DFT results

We ran GFN1-xTB (tight binding) on ordered InP₀.₅As₀.₅ (space group P3m1, trigonal) and found that its Hill-averaged shear modulus G_H is 19.71 GPa, its VRH Young's modulus is 53.32 GPa, its C11 is 88.44 GPa, its C12 is 48.39 GPa, its C13 is 40.32 GPa and its C33 is 109.1 GPa. We ran PBE+D3(BJ) on wurtzite indium(III) phosphide and found that its Hill-averaged shear modulus G_H is 30.98 GPa, its VRH Young's modulus is 80.18 GPa, its C11 is 109.7 GPa, its C12 is 47.90 GPa and its C13 is 35.06 GPa. Measurements on InP (F-43m) find a shear modulus of 33 GPa. Measurements on InP (zincblende, F-43m) find a Young's modulus of 93.8 GPa (isotropic polycrystal average). We ran DFT-PBEsol on wurtzite indium(III) nitride (space group P6₃mc, hexagonal) (remark: doubtful) and found that its Hill-averaged shear modulus G_H is 52.79 GPa, its VRH Young's modulus is 140.1 GPa, its C11 is 212.6 GPa, its C12 is 108.0 GPa, its C13 is 88.47 GPa and its C33 is 221.6 GPa. Experiment gives it a C12 of 104 GPa (298 K). Experiment gives InN (P63mc) a C11 of 225 GPa (film, grazing-incidence inelastic x-ray scattering), a C13 of 108 GPa (film, grazing-incidence inelastic x-ray scattering) and a C33 of 265 GPa (film, grazing-incidence inelastic x-ray scattering). When CdPbAs₂ (space group P4̄m2, tetragonal) is calculated with PET-MAD-S 1.6 (machine-learned potential), the Hill-averaged shear modulus G_H is 18.56 GPa, the VRH Young's modulus is 49.57 GPa, the C11 is 78.35 GPa, the C12 is 29.80 GPa, the C13 is 42.44 GPa and the C33 is 65.07 GPa. When SiSn (space group P3m1) is calculated with GFN1-xTB (tight binding), the Hill-averaged shear modulus G_H is 23.51 GPa, the VRH Young's modulus is 62.47 GPa, the C11 is 95.36 GPa, the C12 is 45.70 GPa, the C13 is 40.65 GPa and the C33 is 102.1 GPa. When In₂GaYN₄ (space group P3m1, trigonal) is calculated with PET-MAD-S 1.6 (machine-learned potential), the Hill-averaged shear modulus G_H is 49.33 GPa, the VRH Young's modulus is 132.2 GPa, the C11 is 210.6 GPa, the C12 is 99.04 GPa, the C13 is 96.47 GPa and the C33 is 229.5 GPa. When SrTiN₂ (space group P4/nmm, tetragonal) is calculated with DFT-PBE, the Hill-averaged shear modulus G_H is 51.13 GPa, the VRH Young's modulus is 134.5 GPa, the C11 is 180.5 GPa, the C12 is 150.2 GPa and the C13 is 66.78 GPa. We ran SevenNet-0 (machine-learned potential) on Sr₂HfRuO₆ (space group P4/mmm, tetragonal) and found that its Hill-averaged shear modulus G_H is 71.75 GPa, its VRH Young's modulus is 186.6 GPa, its C11 is 275.6 GPa, its C12 is 92.14 GPa, its C13 is 94.85 GPa and its C33 is 284.4 GPa. When PbSi₅N₈ (space group R3̄m, rhombohedral) is calculated with SevenNet-l3i5+D3(BJ) (machine-learned potential), the Hill-averaged shear modulus G_H is 164.0 GPa, the VRH Young's modulus is 398.4 GPa, the C11 is 508.5 GPa, the C12 is 154.2 GPa, the C13 is 110.0 GPa and the C33 is 366.4 GPa. When ordered In₀.₅Al₀.₅P (space group P4̄m2, tetragonal) is calculated with DFT-PBE, the Hill-averaged shear modulus G_H is 38.32 GPa, the VRH Young's modulus is 97.48 GPa, the C11 is 131.1 GPa, the C12 is 30.10 GPa and the C13 is 53.82 GPa. When L12 ScGa₃ (space group Pm3̄m, cubic) is calculated with DFT-r2SCAN, the Hill-averaged shear modulus G_H is 42.46 GPa, the VRH Young's modulus is 108.4 GPa, the C11 is 146.5 GPa, the C12 is 47.66 GPa, the C44 is 38.36 GPa and the Poisson's ratio (Hill) is 0.276. When Fe₃PdN (space group Pm3̄m, cubic) is calculated with PET-OMat-S (machine-learned potential), the Hill-averaged shear modulus G_H is 39.21 GPa, the VRH Young's modulus is 109.1 GPa, the C11 is 249.4 GPa, the C12 is 125.8 GPa, the C44 is 28.67 GPa and the Poisson's ratio (Hill) is 0.391.